First-principles data

HSE03 predicts that a sheet of BN (P-6m2) (1 layer) has a calculated bandgap of 5.45 eV. Measurements on BN (P-6m2) find an optical gap of 6.1 eV (film, 1 layer, 10 K, deep-UV reflectance and photoluminescence). GGA-PBE gives B27 iron monoboride a mean density of states in a window of roughly ±0.2 eV centred on E_F of 0.797 states/eV per atom, a spin polarization ratio near the Fermi energy of -68.77 % and a largest single-site spin moment (m_max) of 1.241 Bohr magnetons. In the lab, it shows an ordered moment of 1.1 μB (for Fe, 4 K, magnetisation). DFT-LDA gives SbGaSe₂Te (Pm) a mean density of states in a window of roughly ±0.4 eV centred on E_F of 0.312 states/eV per atom. rev-vdW-DF2 gives Te-site P (P_Te) in PtTe (R3̄m) (under +1% of biaxial strain in the (0001) plane, 7.14% P) a cell length a of 4.026 Å, a cell length c of 19.80 Å, an average distance from the impurity site to the 3 nearest atoms of 2.317 Å and a change in average atomic volume of -0.733 %. r²SCAN gives dinickel silicide (Ni₂Si) (P6̄2m) a mean density of states in a window of roughly ±0.4 eV centred on E_F of 0.418 states/eV per atom. HSE gives orthorhombic barium lead oxide a calculated bandgap of 0.59 eV. GGA-PBE predicts that Hf₃WO₈ (P1) has a volume per atom of 11.4 Å3/atom. PET-MAD-S 1.6 (machine-learned potential) gives the (001) surface of CaBi2 (Cmcm) (11.3 Å film) a surface formation energy of 0.54 J/m².